DFT results

compound & space group & system & method & remark & result & experimental value \\
\hline
Hf2TaN4 & #227 & - & r2SCAN & - & surface energy of the lowest termination of the easiest face at the N-rich limit 1.19 J/m² & - \\
CaY2Se4 & #10 & (111) face & r2SCAN & - & ionization energy 5.53 eV & - \\
Sm2(CN2)3 & #12 & - & r2SCAN+rVV10 & - & depth of the self-trapped hole's level 0.92 eV; hole self-trapping energy 0.37 eV & - \\
zirconium triselenide & #11 & - & optB86b-vdW & - & formation energy -1.10 eV per atom & - \\
NaAuGe & #44 & - & r2SCAN & - & shear modulus 25 GPa; Young's modulus 65 GPa & - \\
KGdPdO3 & #12 & - & HSE06 & - & volume 15.2 Å³ per atom & volume 15.04 Å³/atom (294 K, diffraction) \\
Li15Ge4 & #220 & (110) face & r2SCAN & on the second side of (110), O next to Li, H to Ge & energy of H2O's fragments side by side in r2SCAN -2.45 eV & - \\
Ag2SnSeS2 & #44 & start: HSE06 & GW (G0W0 from HSE06) & - & computed band gap 0.73 eV & - \\
TiWB2 & #38 & - & r2SCAN & - & density 10.27 g/cm³; energy above competing phases 11 meV/atom; cohesive energy 7.08 eV/atom; states at Fermi level 0.18 per eV per atom & - \\
SrMo3Te3 & P63/m & (10-10) surface & r2SCAN+rVV10 & - & work function 3.07 eV & - \\
Tl6SnBr8 & #148 & (0001) face & the study of adsorption in HSE06 (starting from r2SCAN+rVV10's structures) & - & adsorption energy of CO by HSE06 -0.06 eV & - \\
Ti3NbAs2 & #107 & - & r2SCAN & - & formation energy -0.83 eV per atom & - \\